{"formula": "Th2CeO6", "sg": "#71", "xc": "r2SCAN+D4", "volume [Å³ per atom]": 14.2}
{"formula": "HfMo2N3", "sg": "#164", "xc": "MACE-MPA-0 (machine-learned potential)", "volume [Å³ per atom]": 11.1}
{"formula": "Ni3Zn3GaPb", "sg": "Amm2", "xc": "PET-OMat-S (machine-learned potential)", "volume [Å³ per atom]": 14.6}
{"formula": "SnSi7", "sg": "#146", "xc": "LDA", "volume [Å³ per atom]": 18.9}
{"formula": "YCd3", "sg": "#225", "xc": "r2SCAN", "volume [Å³ per atom]": 22.7, "measured": "volume = 25.45 Å³/atom (diffraction)"}
{"formula": "cubic GdNiSb", "xc": "PET-OMat-S (machine-learned potential)", "volume [Å³ per atom]": 21.9}
{"formula": "FeNiCdZn", "sg": "#25", "case": "under biaxial strain of -2.4% in the (001) plane", "xc": "MACE-MPA-0 (machine-learned potential)", "volume [Å³ per atom]": 14.3}
{"formula": "MoAl2", "sg": "#139", "xc": "r2SCAN", "volume [Å³ per atom]": 15.2}
{"formula": "Mn2Fe3O8", "sg": "#64", "xc": "PBE+U", "volume [Å³ per atom]": 11.6}
{"formula": "La2FeAlO6", "sg": "P4/mmm", "xc": "PET-OMat-S (machine-learned potential)", "volume [Å³ per atom]": 11.3}
{"formula": "MgCu2-type BaPd2", "case": "under biaxial strain of +0.8% in the (001) plane", "xc": "PBEsol", "volume [Å³ per atom]": 21.0}
{"formula": "willemite-II Si3N4", "xc": "PBE", "volume [Å³ per atom]": 9.8, "measured": "Si3N4 (P63/m): volume = 10.39 Å³/atom (150 K, diffraction)"}
{"formula": "Pb2SnZrO6", "sg": "P4/mmm", "xc": "MACE-MPA-0 (machine-learned potential)", "volume [Å³ per atom]": 14.4}
{"formula": "hexagonal YAlO3", "sg": "P63/mmc", "xc": "PBEsol", "volume [Å³ per atom]": 11.7, "measured": "volume = 12.34 Å³/atom (diffraction)"}
{"formula": "Ge3Si5", "sg": "#38", "xc": "Tersoff (force field)", "volume [Å³ per atom]": 21.0}
{"formula": "LiAg3", "sg": "Cmmm", "xc": "PET-MAD-S 1.6 (machine-learned potential)", "volume [Å³ per atom]": 16.7}
{"formula": "TiSiN2O", "sg": "#9", "xc": "vdW-DF-C09", "volume [Å³ per atom]": 14.0}
{"formula": "InGaN2", "sg": "#186", "case": "at p = 2 GPa", "xc": "GFN1-xTB (tight binding)", "volume [Å³ per atom]": 13.7}
{"formula": "ZrAlMo4N6", "sg": "#164", "xc": "PBEsol", "volume [Å³ per atom]": 9.9}
{"formula": "HgGeSe2", "sg": "#31", "xc": "SCAN", "remark": "doubtful: it relaxed to a cell whose proportions differ from the given one's by over 8%", "volume [Å³ per atom]": 25.1}
{"formula": "Fe2RuZn", "sg": "#225", "xc": "PBEsol", "volume [Å³ per atom]": 12.4}
{"formula": "Bi", "sg": "#229", "xc": "r2SCAN+SOC", "volume [Å³ per atom]": 32.0, "measured": "Bi (R-3m): volume = 34.99 Å³/atom (4 K, diffraction)"}
{"formula": "Al2PBi", "sg": "#160", "xc": "LDA", "volume [Å³ per atom]": 25.2}
{"formula": "Sc7CCl12", "sg": "#148", "case": "at p = 8 GPa", "xc": "PBE", "volume [Å³ per atom]": 18.8}